DFT results

At the LDA level, GaAlB2P4 [Pm, monoclinic] (-1.6% isotropic strain within the (100) plane) shows an average volume per atom of 15.0 A^3/atom.

According to HSE06+D3(BJ), SiGe3S8 [P1, triclinic] has an average volume per atom of 22.9 A^3/atom.

According to BLYP, Ru2RhAl3 [Cmmm] has an average volume per atom of 14.0 A^3/atom.

According to PET-OMAD-S (machine-learned potential), chalcopyrite silver indium ditelluride has an average volume per atom of 33.2 A^3/atom. In experiments on it, the volume is 33.02 Å³/atom (diffraction).

According to MACE-MPA-0 (machine-learned potential), In3AlSb2As2 [R3m, rhombohedral] (-2.4% isotropic strain within the (0001) plane) has an average volume per atom of 30.1 A^3/atom.

According to BEEF-vdW, LiAlSe2 [R-3m] has an average volume per atom of 19.1 A^3/atom.

At the PBEsol level, tetragonal bismuth(III) oxybromide shows an average volume per atom of 21.1 A^3/atom. Measurements on it find a volume of 20.64 Å³/atom (diffraction).

At the PET-OMAD-S (machine-learned potential) level, ScPt2Zn [P4/mmm, tetragonal] shows an average volume per atom of 15.6 A^3/atom.

At the PET-OMAD-S (machine-learned potential) level, Sc3BSn [Pm-3m, cubic] shows an average volume per atom of 19.5 A^3/atom. In the lab, it shows a volume of 19.10 Å³/atom (diffraction).

At the BLYP level, SrCu2Te2 [I4/mmm, tetragonal] (uniaxially strained by -2.4% along [100]) shows an average volume per atom of 26.2 A^3/atom.

At the r2SCAN level, barium monosilicide (BaSi) [Pnma, orthorhombic] shows an average volume per atom of 31.3 A^3/atom. As measured, BaSi (Cmcm) has a volume of 30.97 Å³/atom (diffraction).

At the PBEsol level, TaRu2Sb [P4/mmm, tetragonal] shows an average volume per atom of 15.9 A^3/atom.

At the HSE06 level, In4NAs3 [P3m1, trigonal] (under an applied pressure of 1.5 GPa) shows an average volume per atom of 24.4 A^3/atom.

According to PBEsol, InSeF [P63mc, hexagonal] has an average volume per atom of 18.8 A^3/atom.

At the GFN1-xTB (tight binding) level, TiMo2Se6 [P3m1, trigonal] (remark: doubtful: it relaxed to a cell whose proportions differ from the given one's by over 8%) shows an average volume per atom of 19.8 A^3/atom.

At the r2SCAN level, Ga3AlPAs3 [Pmm2, orthorhombic] (+0.5% isotropic strain within the (001) plane) shows an average volume per atom of 22.3 A^3/atom.

According to r2SCAN+SOC, Hf5C2Ge2Sn [R3m] has an average volume per atom of 20.4 A^3/atom.

According to EAM (force field), MgCuAl [Imma, orthorhombic] (under an applied pressure of 10 GPa) has an average volume per atom of 15.2 A^3/atom.

According to PBEsol, BaCu2Se2 [I4/mmm] has an average volume per atom of 20.6 A^3/atom. In the lab, it shows a volume of 21.52 Å³/atom (diffraction).

At the PET-OMAD-S (machine-learned potential) level, Al3P2Sb [Cm, monoclinic] shows an average volume per atom of 23.0 A^3/atom.

According to HSE06, In4NPAs2 [P-42m, tetragonal] has an average volume per atom of 24.0 A^3/atom.

According to r2SCAN+D3(BJ), Cs2LiRhF6 [P-3m1, trigonal] has an average volume per atom of 16.8 A^3/atom.

At the LDA level, GeHf2C3 [P3m1, trigonal] shows an average volume per atom of 14.2 A^3/atom.

According to optB88-vdW+U, spinel nickel orthogermanate (under an applied pressure of 16 GPa) has an average volume per atom of 9.4 A^3/atom.